First-principles data

Formula & Symmetry & Case & Functional & Remark & Computed smallest valence-to-conduction band gap at the same k-point [eV] & measured \\
\hline
ordered Sn₀.₅Si₀.₅O₂ & P2₁/c, #14 & - & GW (G0W0 from PBE) & - & 4.154 & - \\
indium aluminum antimonide In₂AlSb₃ & P3m1, #156 & - & PBE+D3(BJ) & doubtful: the gap is so narrow that the bands may be crossed or inverted & 0.107 & - \\
ordered Si₀.₅Ge₀.₅ & Pm, #6 & -3% [001] uniaxial strain, lateral dimensions fixed & HSEsol & - & 0.813 & - \\
cubic BaTiO₃ & Pm3̄m, #221 & - & SCAN & - & 2.235 & band gap = 3.41 eV (thermal gap from high-temperature equilibrium conductivity (above 600 C), conductivity minimum vs PO2) \\
lithium ruthenium nitride LiRuN & P6₃mc, #186 & (0001) biaxial strain, ε = +2.4% & PBE0 & - & 1.996 & - \\
ordered MgI₁.₂₅Br₀.₇₅ & - & nanosheet, biaxially strained in plane by +3% & HSE06@PBE & - & 4.726 & - \\
potassium platinum carbide K₂PtC₂ & P3̄m1, #164 & (112̄0) biaxial strain, ε = +4.5% & GW (G0W0 from PBE) & - & 1.894 & - \\
ordered Ga₀.₇₅Al₀.₂₅Sb & P3m1, #156 & - & PBE+D3 & doubtful: the gap is so narrow that the bands may be crossed or inverted & 0.045 & - \\
cubic BiF₃ & - & - & HSE06@PBE & - & 6.049 & - \\
cubic SrTiO₃ & - & - & r2SCAN meta-GGA & - & 2.648 & smallest direct gap = 3.77 eV (cubic perovskite, single crystal, 300 K, spectroscopic ellipsometry) \\
TiSiO₄ & C2, #5 & - & DFT (PBEsol) & - & 3.646 & - \\
ZnSiN₂ & P3m1, #156 & (0001) in-plane biaxial strain of +2.4%, no out-of-plane cell relaxation & B3LYP & - & 2.050 & - \\
bismuth tantalum oxide BiTaO₄ & Cmmm, #65 & - & GW (G0W0 from PBE) & - & 2.561 & BiTaO4 (P-1): band gap = 2.77 eV (powder, UV-visible diffuse reflectance) \\
AgPb₄O₄Cl & P4/n, #85 & (001) in-plane biaxial strain of -2.25%, no out-of-plane cell relaxation & DFT-LDA & - & 2.349 & - \\
PbSnSSe & Amm2, #38 & +1.6% [100] uniaxial strain, lateral dimensions fixed & HSE06@PBE & - & 1.131 & - \\
CsCl-type KI & - & (110) biaxial strain, ε = +1.6% & DFT-LDA & - & 3.363 & unstrained KI (rocksalt, Fm-3m): band gap = 6.0 eV \\
potassium niobium oxide KNbO₃ & P4mm, #99 & - & HSE06@PBE & - & 4.349 & - \\
MgZnO2 & Cm & - & DFT (PBE) & doubtful: the cell isn't fully relaxed & 1.711 & MgZnO2 (alloy, P63mc): band gap = 4.5 eV (film) \\
sodium bismuth sulfide NaBiS₂ & R3̄m, #166 & - & GW (G0W0 from PBE) & - & 2.286 & NaBiS2 (alloy, Fm-3m): band gap = 1.4 eV (nanostructure, optical absorption) \\
ordered CsCl₀.₅Br₀.₅ & C2/m, #12 & (001) in-plane biaxial strain of +1.6%, no out-of-plane cell relaxation & HSE06@PBE & - & 5.470 & - \\
ordered Mg₀.₅Cd₀.₅F₂ & Cmmm, #65 & (001) in-plane biaxial strain of +1%, no out-of-plane cell relaxation & DFT (PBE) & - & 4.288 & - \\
yttrium gallium nitride YGaN₂ & P3m1, #156 & at the lattice parameters of InGaN₂ & HSEsol & - & 2.951 & - \\
magnesium cadmium zinc sulfide MgCd₂ZnS₄ & P3m1, #156 & uniaxially strained by +1.6% along [112̄0] & HSE06@PBE & - & 2.377 & - \\
CaTiO₂S & P3m1, #156 & at the lattice parameters of CaTiO₂Se & HSE06 hybrid DFT & - & 2.770 & - \\